Benchmark for corderoite (Hg3S2Cl2) (I213)

Volume. Calculations give 25.64 Å³/atom with DFT (PBEsol), 27.7 Å³/atom with MACE-MPA-0 (machine-learned potential), 27.83 Å³/atom with DFT (PBE), 26.48 Å³/atom with r2SCAN meta-GGA, 26.48 Å³/atom with AM05, 25 Å³/atom with PBE+D3(BJ), 25.58 Å³/atom with PET-OMAD-S (machine-learned potential) and 27.1 Å³/atom with HSE06 hybrid DFT. Measurements give 25.52 Å³/atom (diffraction) and 25.60 Å³/atom (diffraction).

Density. Calculations give 6.28 g/cm³ with DFT (PBE), 6.6 g/cm³ with r2SCAN meta-GGA and 6.446 g/cm³ with HSE06 hybrid DFT. Experiment gives 6.895 g/cm³ (α (corderoite), body-centred cubic, directly measured).

Lattice constant a. Calculations give 9.202 Å with DFT (PBE), 9.123 Å with HSE06 hybrid DFT and 9.051 Å with r2SCAN meta-GGA. Measurements give 8.94 Å (Guinier powder X-ray diffraction), 8.905 Å and 8.949 Å (α, cubic).

Band gap. Calculations give 3.61 eV with HISS+SOC, 2.44 eV with r2SCAN meta-GGA, 3.07 eV with MVS, 2.05 eV with AM05, 3.14 eV with HSE06 hybrid DFT, 2.00 eV with DFT (PBEsol), 1.95 eV with PBEsol+D3(BJ), 3.00 eV with HSE06@PBE, 1.95 eV with DFT (PBE), 1.97 eV with PBE+D3(BJ), 2.27 eV with SCAN and 1.85 eV with DFT-LDA. Experiment gives 2.56 eV (indirect).